Simulation summary

PBEsol predicts that monoclinic HfNbMo₂N₄ (P2/m, no. 10) (remark: without LO-TO splitting) has a top zone-centre optical mode of 611 cm^-1. LAK predicts that tetragonal TaCuAl₂ (P4/mmm, no. 123) has a density of states within about 0.2 eV of the Fermi energy of 0.241 states/eV per atom and an average band velocity magnitude at E_F of 6.823 10⁵ m/s. MACE-MPA-0 (machine-learned potential) predicts that trigonal CuPd (P3m1, no. 156) has an atomic volume of 14.0 A^3/atom. Experimentally, CuPd (Pm-3m) has a volume of 13.34 Å³/atom (diffraction). LDA gives tetragonal TiVAl₂ (P4/mmm, no. 123) an atomic volume of 14.3 A^3/atom. r²SCAN predicts that triclinic ordered GaSe₀.₇₅S₁.₂₅ (P1, no. 1) has a maximum first-shell bond length around gallium of 2.472 Å. r²SCAN predicts that rhombohedral CaPd₂Sb (R-3m, no. 166) has a theoretical density of 7.194 g/cc, a ⟨d_NN⟩ of 2.753 Å, a length of lattice vector a of 4.589 Å, a c-axis lattice parameter of 14.22 Å and a mean bond length between the Ca site and its 14 nearest neighbours of 3.320 Å. r2SCAN+SOC predicts that orthorhombic WRu₂Ag (Ama2, no. 40) has a density of states within about 0.2 eV of the Fermi energy of 0.772 states/eV per atom. vdW-DF2 gives Nb6IrRh (Pm-3) (remark: doubtful: it includes the strain energy of another functional's geometry) a ΔH_f of -0.27 eV atom⁻¹. PET-OMAD-S (machine-learned potential) gives Ca6PtAg (Amm2) a polycrystalline shear modulus in the Voigt-Reuss-Hill approximation of 13.13 GPa, a polycrystalline Young's modulus (Hill) of 33.67 GPa, an isotropic Poisson ratio (VRH) of 0.282, an aggregate compressional wave velocity V_P of 3.450 km/s, a shear sound speed (polycrystalline) of 1.900 km/s and an elastic Debye temperature θ_D of 200.7 K. PET-OMAD-S (machine-learned potential) predicts that Y2ZrN3 (P-3m1) (at 12 GPa) (remark: without LO-TO splitting) has a top zone-centre optical mode of 564 cm^-1. r²SCAN predicts that monoclinic CaPN (P2₁/m, no. 11) has a lowest optical phonon frequency at Γ (imaginary shown as negative) of 118.4 cm^-1. r²SCAN predicts that orthorhombic Y₂PtCuAl₄ (Amm2, no. 38) has a λ_e-ph of 0.204 and a mean free path l_e of conduction electrons at 300 K of 12.65 nm. PBEsol gives cubic SnPtGe (F-43m, no. 216) an electrical resistivity at 300 K of 18.9 micro-ohm cm. PBEsol predicts that tetragonal ordered ZnS₀.₅Te₀.₅ (P-4m2, no. 115) (uniaxial [001] strain of +1.6%) has an atomic volume of 23.4 A^3/atom. r²SCAN predicts that tetragonal MnFe₂Al₃ (P4/mmm, no. 123) (remark: doubtful: it relaxed to a cell whose proportions differ from the given one's by over 8%) has a ΔH_f of -0.20 eV atom⁻¹. HSE06+D3(BJ) predicts that monoclinic W₄SeS₃Te₄ (Cm, no. 8) has an atomic volume of 20.8 A^3/atom. r²SCAN predicts that orthorhombic Ba₃Sr₄O₇ (Immm, no. 71) (uniaxial [001] strain of -2.4%) has a total energy per atom referenced to zero strain of 4.080 meV per atom and an applied uniaxial stress (σ > 0 for tension) of -2.886 GPa. PBEsol gives hexagonal LaYO₃ (P-6m2, no. 187) a ΔH_f of -3.36 eV atom⁻¹. HSE06 predicts that RePd2 (Cmcm) has an atomic volume of 14.4 A^3/atom. r²SCAN predicts that Ga3AlAs3P (R3m) (remark: without LO-TO splitting) has a top zone-centre optical mode of 435 cm^-1. AM05 gives Zr4CN3 (R-3m) a density of states within about 0.2 eV of the Fermi energy of 0.307 states/eV per atom. PBEsol predicts that monoclinic Nb₅VN₃ (Cm, no. 8) has an atomic volume of 12.7 A^3/atom. vdW-DF-cx predicts that InAlSe3 (C2/m) (at 3 GPa) has a calculated E_g (direct) of 0.349 eV. PBEsol gives delafossite CuScO₂ (R-3m, no. 166) a ΔH_f of -2.44 eV atom⁻¹. PBEsol predicts that In3Ga4P7 (R3m) (remark: doubtful) has a static ε_r of 13.7. PBEsol gives rhombohedral Y₆TeS₁₂ (R-3, no. 148) a ΔH_f of -1.65 eV atom⁻¹. r²SCAN predicts that gamma′-TiCo₃ (ε_biax = +0.75% in the (001) plane) (remark: doubtful) has a density of states within about 0.2 eV of the Fermi energy of 0.805 states/eV per atom, an average band velocity magnitude at E_F of 2.845 10⁵ m/s, a spin polarisation near the Fermi level of -92.51 %, a maximum local spin moment of 1.377 μB, a total energy per atom referenced to zero strain of 0.316 meV per atom and an average in-plane stress (tensile positive) of 0.593 GPa. PET-OMat-S (machine-learned potential) predicts that trigonal BaLaSi₂Ge₂ (P-3m1, no. 164) (remark: without LO-TO splitting) has a top zone-centre optical mode of 271 cm^-1. PET-OMAD-S (machine-learned potential) gives Cu2TiS3 (C2/m) a polycrystalline shear modulus in the Voigt-Reuss-Hill approximation of 30.05 GPa, a polycrystalline Young's modulus (Hill) of 77.96 GPa, an isotropic Poisson ratio (VRH) of 0.297, an aggregate compressional wave velocity V_P of 4.774 km/s, a shear sound speed (polycrystalline) of 2.565 km/s and an elastic Debye temperature θ_D of 335.4 K. r²SCAN gives tetragonal ordered LiCl₀.₅I₀.₅ (I-42d, no. 122) (ε_biax = -1.5% in the (001) plane) a calculated E_g (direct) of 5.145 eV. GFN1-xTB (tight binding) predicts that 2H-WSe₂ has a calculated band gap E_g of 1.35 eV. As measured, WSe2 (P63/mmc) has a band gap of 1.16 eV (single crystal, indirect, photocurrent spectroscopy). PBEsol gives tetragonal CaPdAl₆ (P4/mmm, no. 123) (ε_biax = -0.8% in the (001) plane) a lowest optical phonon frequency at Γ (imaginary shown as negative) of 101.5 cm^-1.